Calculated properties

Compound, Space group, System, Functional, Remark, Result, measured
ordered PtS0.5Se1.5, P2/m, uniaxial [010] strain of -4.5%, PBE+D3(BJ), -, average volume per atom 19 Å3/atom, -
potassium hexabromoselenate (K2SeBr6), Fm-3m, "+2% [110] uniaxial strain, lateral dimensions fixed", MACE-MPA-0+D3(BJ) (machine-learned potential), -, ΔE vs. the undeformed cell 1.109 meV per atom; longitudinal stress in uniaxial tension (+) or compression (−) 0.525 GPa, -
ordered Ge2.5Sn0.5N4, Pm, -, PET-MAD-S 1.6 (machine-learned potential), -, lowest optical-branch frequency at the BZ center (negative for an imaginary mode) 83.28 cm^-1, -
AlBN2, R3m, +2% biaxial strain in the (0001) plane, TPSS, -, electron effective mass m* 0.41 m_e, -
Sn5Si7, Cm, -, DFT-PBE, doubtful: the gap is so narrow that the bands may be inverted, electron effective mass m* 0.23 m_e, -
AlGaSc2O6, P-6m2, -1.5% biaxial strain parallel to (10-10), MACE-MPA-0 (machine-learned potential), -, average volume per atom 11 Å3/atom, -
Co3Ni2Si10, C2/m, -, DFT-PBEsol, without LO-TO splitting, highest phonon wavenumber at q = 0 (without LO–TO splitting) 413 cm^-1, -
SnZnSe2, P4mm, -, rev-vdW-DF2, -, average volume per atom 26 Å3/atom, -
ordered Sn0.5Si0.5, Pmma, "ordered, space group Pmm2, 50% unlike pairs", DFT-PBE, -, DOS near E_F (about ±0.4 eV) 0.122 states/eV per atom; energy relative to the Pmma ordering 0.009 meV per atom, -
ordered InAs0.5Sb0.5, P-4m2, -, PBE+D3(BJ), doubtful, G_Hill 19.61 GPa; VRH Young's modulus 51.61 GPa; elastic stiffness constant C11 75.26 GPa; elastic stiffness constant C12 27.93 GPa; elastic stiffness constant C13 37.28 GPa; elastic stiffness constant C33 65.49 GPa, -
ordered GaAs0.75P0.25, P-43m, -, DFT-PBEsol, -, lowest optical-branch frequency at the BZ center (negative for an imaginary mode) 73.45 cm^-1, -
Al2GaAs3, P3m1, -, PET-OMAD-S+D3(BJ) (machine-learned potential), -, average volume per atom 22 Å3/atom, -
TiFeBiPbO6, Imm2, "ε_biax = -1.5% in the (100) plane, all other strains zero", DFT-r2SCAN, -, electron effective mass m* 1.57 m_e, -
NbHf4N5, I4/mmm, -, PET-OMat-S (machine-learned potential), -, average volume per atom 12 Å3/atom, -
KSbSTe, Pmm2, -, rVV10, -, average volume per atom 32 Å3/atom, -
ordered NiGe0.5Si0.5, Pmm2, -, MACE-MPA-0 (machine-learned potential), doubtful, lowest optical-branch frequency at the BZ center (negative for an imaginary mode) 61.70 cm^-1, -
ordered Si0.5Ge0.5, Imm2, uniaxial [100] strain of -1.6%, DFT-r2SCAN, -, calculated band-gap energy 0.6 eV, "Si0.5Ge0.5 (alloy, amorphous): optical gap 1.45 eV (film, hydrogenated a-Si,Ge:H, about 50 at.% Ge, glow discharge, Tauc plot)"
PTaO4, Cmcm, -, SevenNet-0 (machine-learned potential), -, compression modulus 115 GPa, -
Zn2Cd2MgO5, C2/m, uniaxial [100] strain of -0.75%, DFT-PBE, doubtful, hole effective mass (harmonic mean over directions) 1.191 m_e, -
Cu9EuMg2, P63/mmc, -, DFT (LDA), -, maximum site-projected spin moment 6.466 μ_B, -
hcp nickel, -, -, EAM (force field), -, average volume per atom 11 Å3/atom, "Ni (Fm-3m): volume 10.94 Å³/atom (293 K, diffraction)"
Sb2SeTe2, -, "2D sheet, strained +3% along both in-plane axes", DFT-PBE, -, ΔE vs. the undeformed cell 13.77 meV per atom; avg. in-plane σ_2D (tension > 0) 2.101 N/m, -
PdPb2, I4/mcm, +1% biaxial strain in the (001) plane, DFT (LDA), -, DOS near E_F (about ±0.2 eV) 0.502 states/eV per atom, -
NiSbSe4, P2/m, +0.75% biaxial strain in the (001) plane, DFT-PBEsol, -, largest Ni–ligand distance in the first coordination shell 2.471 angstrom; out-of-plane strain ε_⊥ for the (001) orientation -0.651 %, -
NiCu, Cmmm, -, DFT-PBE, "doubtful: the k-mesh, or the interpolation on it, may be too coarse", DOS near E_F (about ±0.2 eV) 0.847 states/eV per atom; Fermi velocity averaged over the Fermi surface 3.387 10⁵ m/s, -
Ga2InBiO6, R3, -, DFT (LDA), -, hole effective mass (harmonic mean over directions) 1.711 m_e, -
SnTiSi2O8, Pmmm, on the lattice of SnGeSi2O8, DFT-HSE06, -, calculated band-gap energy 3.1 eV, -
niobium arsenide (NbAs), I41md, -, PET-MAD-S 1.6 (machine-learned potential), -, G_Hill 85.87 GPa; VRH Young's modulus 217.4 GPa; elastic stiffness constant C11 257.3 GPa; elastic stiffness constant C12 134.3 GPa; elastic stiffness constant C13 107.5 GPa; elastic stiffness constant C33 198.2 GPa, -
aluminium chloride (AlCl3), R-3c, -, PET-OMat-S+D3(BJ) (machine-learned potential), -, compression modulus 44 GPa, -
δ2-molybdenum mononitride, -, -, r2SCAN+rVV10, -, DOS near E_F (about ±0.2 eV) 0.443 states/eV per atom; Fermi velocity averaged over the Fermi surface 7.417 10⁵ m/s, -
SnHfZn2O6, R3, under an applied pressure of 8 GPa, r2SCAN+rVV10, -, electron effective mass m* 0.32 m_e, -
TiNbN2, P2/m, -, DFT (LDA), -, DOS near E_F (about ±0.4 eV) 0.414 states/eV per atom, -